- yttrium oxytungstate [P4<sub>2</sub>/mnm, No. 136]: r2SCAN bulk modulus 176 GPa
- HoScOs4 [P63mc]: r2SCAN volume 17.1 Å³/atom
- RhScSi [Pnma, No. 62]: r2SCAN calculated band gap 0.00 eV
- zirconium digermanide [Cmmm, No. 65]: r2SCAN volume 18.4 Å³/atom; vs experimental value: ZrGe2 (Cmcm): volume = 17.78 Å³/atom (diffraction)
- CuPS [Pnma, No. 62]: r2SCAN density 4.05 g/cm³, energy above competing phases 3 meV/atom, cohesive energy 3.71 eV/atom
- BiZn<sub>2</sub>O<sub>6</sub>P [Pnma, No. 62]: HSE06 calculated least direct gap 4.68 eV
- ordered Ba<sub>2</sub>PtHf<sub>0.5</sub>Ti<sub>0.5</sub>O<sub>6</sub> [P6<sub>3</sub>mc, No. 186]: r²SCAN+rVV10 net magnetic moment 0.00 μB/atom
- (100)-oriented NbSnO<sub>3</sub>F surface [Pna2<sub>1</sub>, No. 33]: r2SCAN ionization energy 6.30 eV
- Mn5Co6Si [Immm]: r2SCAN root-mean-square Fermi velocity 2.36 10⁵ m/s, plasma frequency along a 2.65 eV, plasma frequency along b 2.59 eV, plasma frequency along c 2.47 eV
- YPd5Hg2 [I4/mmm]: r2SCAN volume 17.4 Å³/atom
- Be<sub>2</sub>SiS<sub>4</sub> [I-4, No. 82]: r²SCAN+rVV10 bulk modulus 73 GPa
- RaSr<sub>2</sub>O<sub>6</sub> [C2/m, No. 12]: r2SCAN density 6.00 g/cm³, energy above competing phases 25 meV/atom, cohesive energy 4.48 eV/atom
- (001)-oriented Al<sub>12</sub>Zn<sub>6</sub>MnW<sub>4</sub>V surface [Pm, No. 6], slab: large: RPBE adsorption energy of H by RPBE -0.35 eV
- Nb<sub>2</sub>CsO<sub>5</sub> [Pnma, No. 62]: r2SCAN formation energy -2.74 eV/atom
- LiNaTe [Pnma, No. 62]: r²SCAN+rVV10 formation energy -1.17 eV/atom
- ilmenite-type zinc metagermanate: r²SCAN+rVV10, without spin-orbit coupling, over all directions mean electron effective mass 0.26 m_e